First-principles data

crystal & space group & system & theory & remark & result & experiment \\
\hline
KBiHf$_{2}$O$_{6}$ & Pmm2 & -1.5% uniaxial strain along [010] & PW91 & - & calculated lowest direct band-gap energy E$_{dir}$ 3.499 eV & - \\
SnGeSi$_{6}$ & R3m & - & DFT (PBE) & - & atomic volume 22 Å³ per atom & - \\
Ti$_{4}$Co$_{5}$Ni & P4/mmm & - & DFT (PBE) & doubtful & net magnetic moment μ 0.4 μ_B/atom & - \\
HfVN$_{2}$ & P4/mmm & - & WC & - & near-Fermi-level density of states (DOS, window half-width ≈ 0.2 eV) 0.706 states/eV per atom; average Fermi velocity 4.106 10⁵ m/s & - \\
Mg$_{2}$Zn$_{5}$O$_{7}$ & R3m & at 4 GPa & DFT (PBEsol) & - & calculated lowest direct band-gap energy E$_{dir}$ 1.005 eV & - \\
Tl2CsScF6 & I4/m, No. 87 & - & LAK & - & conduction-band effective mass 0.53 m_0 & - \\
TaNbN$_{2}$ & P-6m2 & - & DFT-LDA & - & formation energy -1.6 eV per atom & - \\
rock-salt InN & Fm-3m & +1.5% uniaxial strain along [001], other dimensions held & DFT (r2SCAN) & without LO-TO splitting & maximum zone-center phonon frequency (no LO-TO splitting) 288 cm⁻¹ & InN (F-43m): highest zone-centre phonon = 457 cm⁻¹ (film, Raman scattering) \\
cubic perovskite SrCoO$_{3}$ & - & +1% biaxial strain in the (001) plane & DFT (PBEsol) & - & net magnetic moment μ 0.5 μ_B/atom & unstrained SrCoO3 (cubic perovskite, Pm-3m): saturation moment per atom = 0.5 μB \\
Ca$_{2}$VPtO$_{6}$ & C2/m & - & PET-OMat-S (machine-learned potential) & without LO-TO splitting & maximum zone-center phonon frequency (no LO-TO splitting) 717 cm⁻¹ & - \\
Sn$_{3}$Si$_{4}$C$_{5}$Ge$_{2}$ & Cm & - & SCAN & - & near-Fermi-level density of states (DOS, window half-width ≈ 0.4 eV) 0.171 states/eV per atom & - \\
MoCo2 & Fd-3m & - & DFT (PBEsol) & - & formation energy 0.0 eV per atom & - \\
rock-salt InSe & Fm-3m & - & DFT-LDA & doubtful: it includes the strain energy of another functional's geometry & relative energy E$_{rel}$ (reference: R3m structure) 25.89 meV/atom & - \\
Al$_{5}$As$_{4}$Sb & I-4m2 & -1% biaxial strain in the (001) plane & PBE+D3(BJ) & - & strain energy 1.583 meV/atom; avg. in-plane stress (+ = tension) -1.069 GPa & - \\
HfPt3Si4 & Pm & +2.4% uniaxial strain along [100], other dimensions held & DFT (PBE) & - & near-Fermi-level density of states (DOS, window half-width ≈ 0.2 eV) 0.509 states/eV per atom; strain energy 6.081 meV/atom; axial stress under uniaxial loading (tensile positive) 4.918 GPa & - \\
monoclinic Y$_{2}$O$_{3}$ & - & - & DFT (PBE) & - & atomic volume 14 Å³ per atom & Y2O3 (Ia-3): volume = 14.87 Å³/atom (diffraction) \\
WMo & Cmmm & +0.8% biaxial strain in the (100) plane & DFT (r2SCAN) & without LO-TO splitting & maximum zone-center phonon frequency (no LO-TO splitting) 241 cm⁻¹ & - \\
LaEuP$_{2}$O$_{8}$ & I-4m2 & +2% biaxial strain in the (110) plane & PET-OMat-S (machine-learned potential) & - & atomic volume 14 Å³ per atom & - \\
Hf$_{2}$Zr$_{2}$VN$_{5}$ & R-3m & - & PET-OMat-S (machine-learned potential) & - & lowest zone-center optical phonon frequency (negative if imaginary) 79.26 cm⁻¹ & - \\
ThAl$_{2}$ & P6/mmm & - & DFT (r2SCAN) & - & cell length a 4.403 Å; cell parameter along the c axis 4.189 Å; crystal density 6.752 g/cm^3; ⟨d$_{NN}$⟩ 2.793 Å; shortest bond length from Al to its first coordination sphere 2.542 Å; maximum first-shell Al–neighbour separation r$_{max}$ 2.542 Å & a = 4.393, c = 4.164 Å (AlB2 type, X-ray powder diffraction), density = 6.84 g/cm³ (AlB2 type, powder, experimental density) \\
AgAuCuSn & P3m1 & -3% biaxial strain in the (0001) plane & DFT (PBE) & - & near-Fermi-level density of states (DOS, window half-width ≈ 0.2 eV) 0.412 states/eV per atom; average Fermi velocity 9.032 10⁵ m/s & - \\
LiInO$_{2}$ & P6$_{3}$/mmc & - & DFT (PBEsol) & - & relative energy E$_{rel}$ (reference: P4/mmm structure) -263.5 meV/atom & - \\
SnGeSb$_{4}$Te$_{8}$ & Cm & +2.4% biaxial strain in the (001) plane & DFT (PBEsol) & - & atomic volume 33 Å³ per atom & - \\
B2 CoAl & Pm-3m & - & DFT-LDA & - & K$_{0}$ 208 GPa & bulk modulus = 162 GPa \\
ZrO2 & P42/nmc & - & PBE0@PBE & - & calculated E$_{g}$ 6.8 eV & band gap = 5.8 eV (tetragonal) \\
MgZn$_{3}$O$_{4}$ & R-3m & - & DFT (PBE) & - & G$_{Hill}$ 67.63 GPa; aggregate Young's modulus Y (VRH) 178.0 GPa; second-order elastic constant C$_{11}$ 272.3 GPa; second-order elastic constant C$_{12}$ 112.3 GPa; second-order elastic constant C$_{13}$ 98.20 GPa & - \\
Al2AsSb & R3m & -2% biaxial strain in the (11-20) plane & DFT (PBE) & - & atomic volume 26 Å³ per atom & - \\
RbScSiO$_{4}$ & P6$_{3}$ & - & DFT (PBE) & - & conduction-band effective mass 0.52 m_0 & - \\
HfTi$_{3}$S$_{8}$ & P-4m2 & on the lattice of HfZr3S8 & PBE0 & - & calculated E$_{g}$ 1.6 eV & - \\
Hf2ZrNbO8 & Pmm2 & -1.5% uniaxial strain along [100] & DFT (PBE) & - & atomic volume 11 Å³ per atom & - \\
Al$_{2}$PSb & P3m1 & - & DFT (PBE) & - & atomic volume 25 Å³ per atom & - \\
Y$_{3}$AlO$_{6}$ & R3 & - & DFT (PBE) & doubtful & hole eff. mass (directional harmonic avg.) 2.170 m_0 & - \\